Simulation summary

Calculations on GeSi2N4 [P21/m] with GFN1-xTB (tight binding) yield an average volume per atom of 11.8 Å3/atom. With PBEsol, we obtain for Sn₂GeTe₃ [P3̄m1, no. 164] (remark: doubtful: the gap is so narrow that the bands may be crossed or inverted) a calculated minimum direct band gap of 0.091 eV. With PBEsol, we obtain for fluorite-type NiSi₂ (uniaxial strain ∥ [001]: -3%) a calculated density of 4.905 g/cm3, a mean NN distance of 2.330 Å, a min. Si–1NN distance of 2.330 Å, a longest Si bond length in the first coordination shell of 2.330 Å and a strain averaged over the two transverse directions of 1.254 %. As measured, unstrained NiSi2 (cubic, Fm-3m) has a density of 4.83 g/cm³ (298 K). Calculations on intermetallic NiAl [R3̄m, no. 166] ((0001) in-plane biaxial strain of +1.5%) with PBEsol yield a strain perpendicular to the (0001) plane of -0.763 %. Calculations on zincblende AlP [F4̄3m, no. 216] ((111) in-plane biaxial strain of -0.8%) with MACE-MPA-0 (machine-learned potential) yield an average volume per atom of 20.4 Å3/atom. Calculations on ScAu2 [I4/mmm] with PBEsol yield an a of 3.511 Å, a unit cell dimension c of 8.682 Å, a calculated density of 13.62 g/cm3 and a mean NN distance of 2.849 Å. Experiment gives it a = 3.508, c = 8.725 Å (MoSi2 type). With PBE, we obtain for AlInNSb [P3m1, no. 156] (uniaxial strain ∥ [0001]: -1%) an a of 3.951 Å, a unit cell dimension c of 6.543 Å, a calculated density of 5.210 g/cm3, a mean NN distance of 2.173 Å, a min. N–1NN distance of 1.868 Å and a longest N bond length in the first coordination shell of 1.868 Å. Calculations on indium gallium phosphide (In₂GaP₃) [P3m1, no. 156] with HSEsol yield a calculated minimum direct band gap of 1.291 eV. With LDA, we obtain for NbSSe [P-6m2] (P-6m2 order with 30% unlike pairs) (remark: doubtful) a D(E) averaged from about 0.4 eV below to about 0.4 eV above E_F of 0.710 states/eV per atom. With r2SCAN, we obtain for intermetallic Mn₃Ga [Pm3̄n, no. 223] (remark: not the ground state; doubtful) a D(E) averaged from about 0.2 eV below to about 0.2 eV above E_F of 1.206 states/eV per atom. With optB88-vdW, we obtain for ordered Ge₀.₇₅Si₀.₂₅ [P3m1, no. 156] an enthalpy of formation of 0.03 eV atom⁻¹. Calculations on ordered FeS₀.₂₅Te₀.₇₅ [Pmm2, no. 25] ((100) in-plane biaxial strain of -1%) with PBEsol yield a longest Te bond length in the first coordination shell of 2.555 Å and a strain perpendicular to the (100) plane of 0.490 %. With HSE06, we obtain for potassium palladium chloride (K₂PdCl₄) [P4/mmm, no. 123] ((100) in-plane biaxial strain of +3.6%) a calculated bandgap energy of 2.81 eV. When unstrained K2PdCl4 (P4/mmm) is measured, the optical gap is 1.83 eV (single crystal, 8 K, optical absorption). Calculations on thorium ruthenium silicide (ThRu₃Si₂) [P6/mmm, no. 191] (ε_biax = +3% in the (112̄0) plane, all other strains zero) with r2SCAN yield a mean NN distance of 2.602 Å, a min. Th–1NN distance of 3.286 Å and a longest Th bond length in the first coordination shell of 3.667 Å. With PBEsol, we obtain for ordered GaP₀.₅As₀.₅ [Cm, no. 8] ((010) in-plane biaxial strain of +3.6%) a longest P bond length in the first coordination shell of 2.448 Å and a strain perpendicular to the (010) plane of -1.511 %. With PBE+D3(BJ), we obtain for ordered AlSe₀.₇₅S₀.₂₅ [P3m1, no. 156] a calculated density of 3.301 g/cm3, a mean NN distance of 2.418 Å, an a of 3.684 Å and an average nearest-neighbor distance at the 4-coordinate Al site of 2.454 Å.